ThNi (Pnma): calculated and measured properties

Volume. Calculations give 21.42 Å³/atom with r2SCAN, 20.49 Å³/atom with PBEsol, 21.46 Å³/atom with PET-OMat-S (machine-learned potential), 21.07 Å³/atom with r²SCAN+rVV10 and 21.63 Å³/atom with PBE. Experiment gives 21.84 Å³/atom (diffraction).